Calculated properties

orthorhombic zinc germanium diphosphide in Pmn2_1
functional: AM05
reflectivity at 589 nm: 42.08 %
refractive index n (λ = 589 nm): 4.366
absorption index k at 589 nm: 1.165
refractive index n (λ = 193 nm): 1.395
absorption index k at 193 nm: 2.643
observed: ZnGeP2 (chalcopyrite, I-42d): refractive index = 3.09

monoclinic C2H6Mg in P2_1/c
functional: rVV10
mean bond length between the Mg site and its 2 nearest neighbours: 2.209 Å

tetragonal MgLa2Zn3 in P4/mmm, +1.5% shear strain between [110] and [001]
functional: r2SCAN+SOC
N(E) within ~0.2 eV of E_F: 0.765 states/eV per atom
strain energy: 0.487 meV/atom
shear stress σ_s: 0.453 GPa

orthorhombic La2Ni4RhB4 in Fmmm
functional: mBEEF
N(E) within ~0.4 eV of E_F: 0.530 states/eV per atom

rhombohedral KSmSe2 in R-3m
functional: r2SCAN
N(E) within ~0.2 eV of E_F: 1.264 states/eV per atom
avg. Fermi velocity v_F: 0.462 10⁵ m/s
spin polarisation near the Fermi level: 99.41 %
maximum atom-resolved spin moment: 5.062 μB

cubic MgMo5Te8 in F-43m
functional: PBEsol
polycrystalline longitudinal sound velocity: 3.931 km s⁻¹
v_t (polycrystal): 1.427 km s⁻¹
Debye temperature derived from elastic moduli: 162.8 K

monoclinic Cu2SiSeS2 in Cc
functional: AM05
orientationally averaged effective hole mass (harmonic average): 0.408 m_0

hexagonal FeGe in P6/mmm, -3% uniaxial strain along [0001]
functional: r2SCAN-L
magnetization M: 0.7 μ_B/atom
observed: unstrained FeGe (cubic B20, P213): saturation moment per atom = 0.5 μB

hexagonal W3N in P6_322
functional: PBEsol
V/N: 13 Å^3/atom

hexagonal Zn4InGaO7 in P6_3/mmc
functional: PBEsol
a: 3.284 Å
cell length c: 32.90 Å
density ρ: 6.032 g cm⁻³
average nearest-neighbour interatomic distance: 1.973 Å
observed: a = 3.285, c = 32.906 Å (single crystal, single-crystal XRD)

monoclinic Cu2VTe3Se in Cm
functional: LDA
N(E) within ~0.2 eV of E_F: 0.611 states/eV per atom

orthorhombic manganese ditelluride in Cmce, +1.6% biaxial strain in the (001) plane
functional: LDA
N(E) within ~0.2 eV of E_F: 0.746 states/eV per atom
spin polarisation near the Fermi level: -49.60 %
maximum atom-resolved spin moment: 2.368 μB
strain energy: 3.138 meV/atom
average in-plane stress (σ_xx + σ_yy)/2 (tensile > 0): 1.289 GPa
observed: unstrained MnTe2 (pyrite, Pa-3): ordered moment = 5 μB (for Mn)

trigonal Sr3Cu2Zn2As4 in P-3m1
functional: MN12-SX
computed lowest direct band-gap energy E_dir: 0.476 eV

orthorhombic VPd4Au3 in Fmmm, -2% biaxial strain in the (001) plane
functional: r2SCAN
V/N: 16 Å^3/atom

hexagonal Co3Ni in P6_3/mmc, -1.6% uniaxial strain along [1-100]
functional: PBEsol
average Poisson strain: 0.458 %

cubic CaAlBr6 in Fm-3m
functional: PET-MAD-S 1.6 (machine-learned potential)
G_Hill: 8.67 GPa
E_VRH: 23.27 GPa
C11: 58.52 GPa
C12: 7.43 GPa
C44: 3.34 GPa
Poisson's ratio (Voigt–Reuss–Hill average): 0.342